First-principles data

Compound; Symmetry; System; expt.; Method; Remark; Result
inverse Heusler Mn2CoGa; F-43m; -; band gap 0 eV (metallic, no gap); r2SCAN meta-GGA; -; computed bandgap 0.00 eV
Nb3Rh intermetallic; Pm-3n; Mo_Rh defect, 1 in 8; -; r2SCAN meta-GGA; -; "a-axis lattice constant 5.156 Å; average bond length at the dopant site (12 nearest neighbors) 2.879 Å; atomic volume change ΔΩ/Ω0 0.424 %"
BaCaLaNbO6; Cm; -; -; HSE06 hybrid DFT; -; "ρ 5.562 g/cc; nearest-neighbor distance averaged over all atoms 2.124 Å; average distance from Ba to its 5 nearest neighbors 2.719 Å; average distance from Ca to its 5 nearest neighbors 2.424 Å"
Nb5Ru6Pd; Immm; (001) surface, 6.4 Å film; -; r2SCAN+SOC; -; average DOS within approximately ±0.2 eV of the Fermi level 0.988 states/eV per atom
scandium telluride Sc2Te3; P2_1/m; -; -; MS1; -; hole effective mass (harmonic mean over directions) 0.248 m_e
WRu4Al3 intermetallic; I4/mmm; (100) surface, 10.6 Å film; -; BEEF-vdW; -; average DOS within approximately ±0.2 eV of the Fermi level 0.578 states/eV per atom
ZrPtNi3Pd intermetallic; R3m; -; -; EAM (force field); -; volume per atom 13.8 A^3/atom
Sc2ZrO; P63/mmc; (11-20) surface, 4.7 Å film; -; DFT (PBEsol); -; surface energy per unit area 1.59 J/m2
Pd3AuZn4 intermetallic; P4/mmm; Cu_Au defect, 1 in 4; -; GAM; -; average DOS within approximately ±0.4 eV of the Fermi level 0.290 states/eV per atom
MgGa2 intermetallic; I4/mmm; -; -; r2SCAN meta-GGA; -; "a-axis lattice constant 3.064 Å; length of lattice vector c 11.74 Å; ρ 4.931 g/cc; nearest-neighbor distance averaged over all atoms 2.875 Å; closest atom–atom distance 2.828 Å"
tantalum tungsten molybdenum phosphide TaWMoP3; P-6m2; vanadium dopant on a Mo site, 1 in 6; -; r2SCAN meta-GGA; -; "a-axis lattice constant 3.253 Å; length of lattice vector c 19.39 Å; average bond length at the dopant site (6 nearest neighbors) 2.419 Å; atomic volume change ΔΩ/Ω0 -0.385 %"
barium strontium arsenide BaSr8As6; R-3; -; -; PET-OMAD-S (machine-learned potential); -; "G_Hill 16.28 GPa; Hill Young's modulus EH 41.92 GPa; elastic tensor component C11 66.70 GPa; elastic tensor component C12 29.20 GPa; elastic tensor component C13 28.58 GPa; elastic tensor component C33 28.46 GPa"
ordered Mg0.5Zn0.5SiP2; I-4; In_Zn defect, 1 in 5; -; HSE06 hybrid DFT; -; "computed maximum gap around the Fermi energy 1.946 eV; computed occupied-unoccupied gap 0.000 eV"
Zr6NO; R-3; Se_N defect, 1 in 4; -; mBEEF; -; average DOS within approximately ±0.4 eV of the Fermi level 0.604 states/eV per atom
lanthanum oxide LaO; I-43m; -; -; HSE06 hybrid DFT; -; average DOS within approximately ±0.2 eV of the Fermi level 0.509 states/eV per atom
HfH2S2; C2/m; -; -; DFT-LDA; -; "G_Hill 16.72 GPa; Hill Young's modulus EH 41.48 GPa; Poisson's ratio from the Hill-averaged bulk and shear moduli 0.241"
molybdenum cobalt silicide Mo2Co3Si4; Imm2; (010) surface, 11.6 Å film; -; DFT (PBEsol); -; average DOS within approximately ±0.2 eV of the Fermi level 0.407 states/eV per atom
LiNbO3-type ZnSnO3; -; -; -; SevenNet-0 (machine-learned potential); -; "elastic tensor component C44 60.67 GPa; Poisson's ratio from the Hill-averaged bulk and shear moduli 0.330; polycrystalline longitudinal sound velocity 6.246 km/s; shear sound speed (polycrystalline) 3.148 km/s; Debye temperature from elastic constants 462.2 K"
Sc4CoSb; C2/c; neutral Sc-on-Sb antisite, 24-atom cell, from the pure elements; -; DFT-LDA; doubtful: it includes the strain energy of another functional's geometry; E_f 3.23 eV
magnesium vanadium oxide Mg2V2O7; P-1; -; -; GW (G0W0 from r2SCAN); -; "computed maximum gap around the Fermi energy 4.974 eV; computed occupied-unoccupied gap 4.974 eV"
indium gallium selenide In5GaSe6; P3m1; Pb_In defect (site 2 of 5), 1 in 20; -; r2SCAN+D3(BJ); -; "a-axis lattice constant 3.989 Å; length of lattice vector c 25.20 Å; average bond length at the dopant site (4 nearest neighbors) 2.845 Å; atomic volume change ΔΩ/Ω0 0.867 %"
ordered LaNiGe0.5Si0.5; P-6m2; V_Ge^0 defect, 24-atom cell, from the pure elements; -; r2SCAN meta-GGA; -; E_f 2.83 eV
Fe3PtPdNi7 intermetallic; Pmm2; V_Pt^0 defect, 48-atom cell, from the pure elements; -; SevenNet-0 (machine-learned potential); -; E_f 1.58 eV
beryllium zinc telluride BeZn2Te3; -; (100)-oriented film, about 8 Å thick ({110} on the underlying cubic axes); -; DFT (PBEsol); -; "a-axis lattice constant 5.925 Å; lattice parameter b 12.52 Å; nearest-neighbor distance averaged over all atoms 2.464 Å; thickness excluding van der Waals radii 6.729 Å"
tantalum gallium carbide Ta10Ga6C; P-31m; O_i^0 defect, 34-atom cell, from the pure elements; -; DFT (PBEsol); -; E_f -3.21 eV
tantalum silicide TaSi2; P3_112; Ti_Si defect, 1 in 18; -; HSE06 hybrid DFT; -; average DOS within approximately ±0.4 eV of the Fermi level 0.256 states/eV per atom
Sr2Hg4In2BiSb; Cm; -; -; rMGGAC; -; average DOS within approximately ±0.4 eV of the Fermi level 0.254 states/eV per atom
Ca2Zn3InGa4 intermetallic; P-4m2; V_Ca^0 defect, 30-atom cell, from the pure elements; -; DFT (PBEsol); doubtful: it relaxed to a cell whose proportions differ from the given one's by over 8%; E_f 2.97 eV
titanium vanadium oxide TiVO4; Pmc2_1; -; -; HSE06 hybrid DFT; doubtful; computed maximum gap around the Fermi energy 2.195 eV
Zr6C2O; Pnnm; (010) surface, 8.5 Å film; -; r2SCAN meta-GGA; -; surface energy per unit area 2.28 J/m2
Ba2NH; P-3m1; (11-20) surface, 5.8 Å film; -; DFT-LDA; -; computed direct gap Eg,dir 0.768 eV
Sr2PtH4; I4/mmm; Co substituting for Pt, 1 in 5; -; PBEsol+DMFT; -; "largest paramagnetic-state d-shell local moment at long times 1.181 Bohr magnetons; instantaneous d-shell moment (maximum over sites) 1.434 Bohr magnetons"